Compound; Symmetry; System; experiment; Theory; Remark; Result
YSc3Al2N6; Pm, No. 6; -; -; DFT-PBEsol; -; "mean nearest-neighbour (NN) distance of scandium for a coordination number of 6 2.246 angstrom; mean nearest-neighbour (NN) distance of aluminum for a coordination number of 6 2.248 angstrom"
CuAl2-type FeGe2; -; Pb at the Ge position (Pb_Ge), substituted fraction x = 1/16; -; r2SCAN+rVV10; doubtful: it includes the strain energy of another functional's geometry; substitutional energy 1.11 eV
MgAg6Bi; P-6m2; In substituting for Mg, 1 in 6; -; BEEF-vdW; -; DOS near EF (about ±0.4 eV) 0.323 states/eV per atom
U4Re7Si6; Im-3m, No. 229; Al at the Si position (Al_Si), substituted fraction x = 1/12; -; DFT-HSE06; -; DOS near EF (about ±0.4 eV) 0.490 states/eV per atom
RbGaSbH; P3m1; (11-20) surface, 6.5 Å film; -; DFT-PBEsol; -; calculated band gap 1.07 eV
Ir; -; (0001) film, about 13 Å thick, with Pt for the outermost Ir; -; WC; -; DOS near EF (about ±0.2 eV) 1.231 states/eV per atom
MgMn4ZnSe6; Amm2, No. 38; -; -; DFT-PBEsol; -; calculated band gap 0.00 eV
RbNbCl6; R-3m; (11-20) surface, 19.2 Å film; -; DFT (LDA); doubtful: it includes the strain energy of another functional's geometry; surface formation energy 0.06 J/m²
Sc6Al2CO; Fm-3m, No. 225; -; -; DFT-r2SCAN; -; lattice parameter a 8.868 angstrom
BeCdO2(1 1 0); I-42d, No. 122; film 8.2 angstroms in thickness; -; r2SCAN+rVV10; doubtful: it includes the strain energy of another functional's geometry; surface formation energy 1.28 J/m²
Co2Ni2Cu(10-10); P-3m1, No. 164; film 4.3 angstroms in thickness; -; PBEsol+SOC; -; total magnetic moment per atom 0.96 μ_B/atom
MnRhNiGa(1 1 0); F-43m, No. 216; film 8.3 angstroms in thickness; -; DFT-PBEsol; -; WF 4.77 eV
Zr3Ta2AlC2(11-20); P3m1, No. 156; film 6.3 angstroms in thickness; -; r2SCAN+SOC; -; WF 3.24 eV
Fe5As(0 1 0); Cmmm, No. 65; film 11.8 angstroms in thickness; -; BEEF-vdW; -; total magnetic moment per atom 1.82 μ_B/atom
Ru2InSn; P4/mmm; neutral Ru-on-In antisite, 32-atom cell; -; DFT-r2SCAN; -; "average outward displacement of the defect's nearest neighbors -0.053 angstrom; maximum displacement of a host atom from its unrelaxed position 0.054 angstrom"
ZrS3; P2_1/m, No. 11; Mg at the Zr position (Mg_Zr), substituted fraction x = 1/8; undoped ZrS3 (P21/m): band gap = 1.91 eV; r2SCAN0; doubtful; calculated width of the largest electronic gap close to EF 2.015 eV
ScPd2Cu(1 0 0); I4/mmm, No. 139; film 10.1 angstroms in thickness; -; DFT-HSE06; -; calculated band gap 0.00 eV
In6Ga2As5Sb3; Pm; Te substituting for As (site 3 of 5), 1 in 10; -; DFT-PBEsol; -; calculated HOMO-LUMO gap 0.000 eV
RuIr2Co2; -; film, in (0001) orientation,, roughly 10 angstroms thick, using the ordered phase's crystallographic axes, outermost iridium atoms replaced by copper; -; BEEF-vdW; -; WF 4.71 eV
Sc2GeSe4; R3m, No. 160; neutral Se vacancy (V_Se) (site 4 of 4), 28-atom host supercell; -; r2SCAN+D3(BJ); -; "average outward displacement of the defect's nearest neighbors -0.016 angstrom; maximum displacement of a host atom from its unrelaxed position 0.299 angstrom"
B1 HfC; -; -; -; WC; -; DOS near EF (about ±0.4 eV) 0.153 states/eV per atom
Mg4CuZn; I422, No. 97; -; -; HSE12s; doubtful; DOS near EF (about ±0.2 eV) 0.263 states/eV per atom
YPdGa2; Cmcm; (010) surface, 15.0 Å film; -; vdW-DF2; -; DOS near EF (about ±0.2 eV) 0.525 states/eV per atom
La2Pd3AuSb4; C222; Si substituting for Sb (site 2 of 3), 1 in 12; -; SG4; -; substitutional energy -0.23 eV
Cd4HgS4Se; Imm2, No. 44; -; -; HISS; -; calculated band gap 1.78 eV
AsP; P3m1, No. 156; neutral interstitial O atom (O_i), 36-atom host supercell; -; r2SCAN+D3(BJ); -; DOS near EF (about ±0.4 eV) 0.174 states/eV per atom
Mg2CdSe3; Cc, No. 9; -; -; MACE-MPA-0+D3(BJ) (machine-learned potential); -; atomic volume 26.9 Å^3/atom
ZrMo2O8; P-3m1, No. 164; Pd at the Mo position (Pd_Mo), with 16.7% palladium; -; HSE06+D3; -; "calculated width of the largest electronic gap close to EF 2.501 eV; calculated HOMO-LUMO gap 2.501 eV"
Li3Tl2Br5; C2/m; -; -; GAM; -; CBM effective mass 0.66 m_e
HfTiSi; P4/nmm; (001) surface, 14.5 Å film; -; DFT-HSE06; -; WF 3.33 eV
ZrTe; -; two-dimensional crystal; -; DFT-r2SCAN; -; "lattice parameter a 3.795 angstrom; thickness excluding van der Waals radii 4.303 angstrom"
CoPt2Cu(1 1 0); P4/mmm, No. 123; film 3.8 angstroms in thickness; -; HLE17; -; "DOS near EF (about ±0.2 eV) 0.725 states/eV per atom; spin polarization around the Fermi energy -55.76 %; maximum local spin moment 2.103 μB"